Simulation summary

Y2PdCuGa4 in Amm2 by DFT (r2SCAN) -> cell volume per atom 17.9 Å3/atom
Bi₃In₁₃ in Amm2 by DFT (r2SCAN) -> cell volume per atom 27.9 Å3/atom
PtPdBa in Imma by DFT (r2SCAN) -> cell volume per atom 21.4 Å3/atom
Cr₃CsO₈ in Pnma by r2SCAN+U -> cell volume per atom 15.5 Å3/atom; vs experimental value: volume 15.12 Å³/atom (diffraction)